K₂MgZnF₆ (potassium magnesium zinc fluoride) (P4/mmm, no. 123)
functional: DFT-r2SCAN
volume: 13 Å³ per atom

Ti5CN4 (R-3m)
functional: DFT-r2SCAN
volume: 10 Å³ per atom

TbBr (R-3m)
functional: r2SCAN+D4
volume: 31 Å³ per atom

Be2TeSe (I-42d)
functional: r2SCAN+rVV10
volume: 20 Å³ per atom

Y₄ThN₄ (yttrium thorium nitride) (I4/m, no. 87)
functional: DFT-r2SCAN
volume: 17 Å³ per atom

Sr2La2CoFeO8 (Cmmm)
functional: DFT-r2SCAN
volume: 13 Å³ per atom

Y₃AlO₆ (yttrium aluminum oxide) (R-3, no. 148)
functional: DFT-HSE06
volume: 13 Å³ per atom

PrAsTe (Pnma)
functional: r2SCAN+rVV10
volume: 28 Å³ per atom
expt.: volume = 26.90 Å³/atom (153 K, diffraction)

intermetallic BaAg₉Zn₂ (I4₁/amd, no. 141)
functional: DFT-r2SCAN
volume: 20 Å³ per atom

perovskite calcium tin oxide
functional: r2SCANh
volume: 12 Å³ per atom
expt.: volume = 12.42 Å³/atom (diffraction)

MgPd2Ag (I4/mmm)
functional: DFT-PBEsol
volume: 15 Å³ per atom

ScTi (Pbcm)
functional: r2SCAN+rVV10
volume: 21 Å³ per atom